First-principles data

Crystal & Space group & Case & Functional & Remark & Result & experiment \\
\hline
Pt2B & P6_3/mmc, #194 & - & r2SCAN-L & - & ΔE_f -0.1 eV/atom & - \\
In4Cd3 & R-3m & at 3 GPa & DFT (LDA) & doubtful & electronic DOS in a window of about ±0.2 eV centered on the Fermi energy 0.384 states/eV per atom & - \\
DyLi2Pb & Fm-3m, #225 & - & MACE-MPA-0 (machine-learned potential) & - & volume per atom 20 Å3/atom & - \\
ordered PbHgSe0.5Te0.75S0.75 & Pm, #6 & - & DFT-PBEsol & - & ΔE_f -0.2 eV/atom & - \\
ZrO3 & Cmcm, #63 & under 4.5 GPa & TASK & - & calculated direct gap E_g,dir 4.327 eV & - \\
SrIr2O6 & P-31m, #162 & under uniaxial strain of +2.25% in the [0001] direction, other dimensions fixed & DFT-HSE06 & - & calculated E_gap 0.0 eV & - \\
Ga5BP4Sb2 & P3m1, #156 & - & DFT-HSE06 & - & electronic DOS in a window of about ±0.4 eV centered on the Fermi energy 0.080 states/eV per atom & - \\
ordered SnPbSe0.5Te1.5 & Cmmm, #65 & under 1 GPa & TM & - & volume per atom 31 Å3/atom & - \\
CaZrWO6 & P312, #149 & - & BEEF-vdW & - & elastic stiffness constant C33 98.90 GPa; elastic stiffness constant C44 36.21 GPa; Poisson's ratio (Voigt–Reuss–Hill average) 0.291; polycrystalline longitudinal sound velocity 5.426 km s⁻¹; isotropic aggregate V_S 2.945 km s⁻¹; Debye temperature Θ_D from the average sound velocity 405.6 K & - \\
TaSe5 & Cmcm & at 4.5 GPa & vdW-DF-cx & - & electronic DOS in a window of about ±0.4 eV centered on the Fermi energy 0.341 states/eV per atom & - \\
PbHg3S2Se2 & Pmm2, #25 & ordered Aem2 structure & DFT (LDA) & doubtful: it includes the strain energy of another functional's geometry & E − E(Fmm2 ordering) 3.654 meV/atom & - \\
Pd3Cu4 & Immm, #71 & - & EAM (force field) & doubtful: it relaxed to a cell whose proportions differ from the given one's by over 8% & volume per atom 13 Å3/atom & - \\
IrN2 & P21/c & -1.5% biaxial strain in the (100) plane & DFT-r2SCAN & - & mean in-plane normal stress in the tension-positive convention -14.99 GPa & - \\
ordered Ga0.25Al0.75As & R3m, #160 & under biaxial strain of -2% in the (0001) plane & DFT-PBEsol & - & unit-cell edge length a 3.934 angstrom; lattice parameter c 39.75 angstrom; mass density 4.210 g/cm³; mean nearest-neighbour distance 2.428 angstrom; shortest center-to-vertex distance in the Ga coordination polyhedron 2.427 angstrom; longest center-to-vertex distance in the Ga coordination polyhedron 2.446 angstrom & - \\
Ir7Pt & Fmm2, #42 & +3% axial strain in the [001] direction & DFT (LDA) & - & electronic DOS in a window of about ±0.2 eV centered on the Fermi energy 1.354 states/eV per atom & - \\
Ru7Al3 & C2/m, #12 & - & DFT-r2SCAN & - & volume per atom 14 Å3/atom & - \\
Sr3Bi2S4Te2 & R-3m, #166 & - & HSE06+D3(BJ) & - & volume per atom 28 Å3/atom & - \\
Bi6O8S & R-3 & - & LAK & - & calculated E_gap 2.4 eV & - \\
trirutile Ta2VO6 & - & under biaxial strain of +3% in the (001) plane & DFT-r2SCAN & not the ground state & volume per atom 12 Å3/atom & unstrained Ta2VO6 (P42/mnm): volume 11.05 Å³/atom (diffraction) \\
delta-WN & - & sheared by +2.25% between the [0001] and [1-100] axes & optB88-vdW & - & electronic DOS in a window of about ±0.2 eV centered on the Fermi energy 0.533 states/eV per atom; average Fermi velocity 6.769 10⁵ m/s; E(ε) − E(0) 1.628 meV/atom; shear stress 2.306 GPa & - \\
C2H6ISb & Pbca, #61 & - & HSE06+D3 & - & volume per atom 15 Å3/atom & - \\
InAl5P2As4 & P3m1, #156 & under biaxial strain of -1.5% in the (0001) plane & DFT-HSE06 & - & onset energy of strong light absorption (abs. coeff. 10/μm) 3.425 eV; reflectance at 589 nm 25.27 %; refractive index n (λ = 589 nm) 3.022; extinction coefficient κ (λ = 589 nm) 0.006; refractive index n (λ = 193 nm) 1.985; extinction coefficient κ (λ = 193 nm) 2.848 & - \\
Ta4RhNi & I422 & - & DFT-HSE06 & - & electronic DOS in a window of about ±0.2 eV centered on the Fermi energy 0.621 states/eV per atom; isotropic shear modulus μ (Hill approximation) 74.83 GPa; modulus of elasticity (Hill average) 203.3 GPa; elastic stiffness constant C11 340.1 GPa; elastic stiffness constant C12 235.9 GPa; elastic stiffness constant C13 143.4 GPa & - \\
TiAl3-type Pd3In & - & - & DFT-PBEsol & - & electronic DOS in a window of about ±0.2 eV centered on the Fermi energy 0.440 states/eV per atom; average Fermi velocity 5.942 10⁵ m/s; isotropic shear modulus μ (Hill approximation) 53.00 GPa; modulus of elasticity (Hill average) 144.3 GPa; elastic stiffness constant C11 225.6 GPa; elastic stiffness constant C12 129.6 GPa & - \\